DFT results

Ga₂AlSb₃ (Pm), uniaxially strained by +1% along [001] by r²SCAN => computed bandgap 0.62 eV
PdMnSb (I-4m2), on the lattice of CuMnSb by SCAN => density of electronic states g(E) within roughly 0.4 eV on either side of the Fermi level 0.372 states/eV per atom, largest on-site spin moment 4.095 Bohr magnetons; vs expt.: unstrained PdMnSb (F-43m): ordered moment = 3.95 μB (for Mn, XMCD sum rules)